[DFT-HSE06] Al4C4Si (P63mc): E_form = -0.1 eV per atom
[r2SCAN+rVV10] Cl2GeLa2 (P-3m1): E_form = -2.0 eV per atom
[DFT-r2SCAN] monoclinic As2Zn: E_form = -0.2 eV per atom; vs experimental value: formation enthalpy = -7.6 kcal/mol (298 K)
[DFT-r2SCAN] A15 Ta3Au (Pm-3n): E_form = -0.1 eV per atom
[DFT-HSE06] kesterite Cu2S4SnZn: E_form = -0.6 eV per atom; vs experimental value: formation enthalpy = -467.6 kJ/mol, or -0.6058 eV/atom
[r2SCAN+rVV10] CdIn2Se2S2 (F-43m): E_form = -0.8 eV per atom
[B3LYP] BaMgO2 (P3121): E_form = -2.9 eV per atom
[DFT-HSE06] LaAuO3 (Pbcm): E_form = -1.9 eV per atom
[DFT-r2SCAN] HgO4Te (C2/c): E_form = -0.8 eV per atom
[DFT-r2SCAN] Y2Ni4AlSi3 (P-4m2): E_form = -0.8 eV per atom
[DFT-r2SCAN] ScMgNi2Ge2 (P21/m), no spin: E_form = -0.6 eV per atom
[HSEsol] Ge3Te4 (R-3m): E_form = 0.0 eV per atom
[DFT (LDA)] NiAs-type STi: E_form = -1.7 eV per atom; vs experimental value: formation enthalpy = -65 kcal/mol (298 K)
[r2SCAN+U] CrNbO14P4 (P1): E_form = -2.6 eV per atom
[DFT-PBEsol] SrNi2As2 (I4/mmm): E_form = -0.7 eV per atom
[DFT-r2SCAN] CaCu5Ga7 (Imm2): E_form = -0.2 eV per atom
[DFT-r2SCAN] Cu2BeGeTe4 (I-4): E_form = -0.2 eV per atom
[r2SCAN+rVV10] wolframite-type O4ScTa (P2/c): E_form = -3.5 eV per atom
[DFT-r2SCAN] K2NiF4-type Ca2SiO4 (I4/mmm): E_form = -3.2 eV per atom; vs experimental value: Ca2SiO4 (P21/c): formation enthalpy = -2308 kJ/mol (powder, 298 K, high-temperature oxide melt solution calorimetry)
[r2SCAN+rVV10] inverse perovskite GeOSr3 (Pnma): E_form = -1.6 eV per atom
[DFT-r2SCAN] Ag2Au3Mg (Cmmm): E_form = -0.3 eV per atom
[DFT-r2SCAN] CoU (I213): E_form = -0.1 eV per atom
[DFT-HSE06] ordered CuGa0.5Al0.5Te2 (I-4): E_form = -0.5 eV per atom
[DFT-r2SCAN] ordered AgGa0.5Al0.5SeS (C2): E_form = -0.7 eV per atom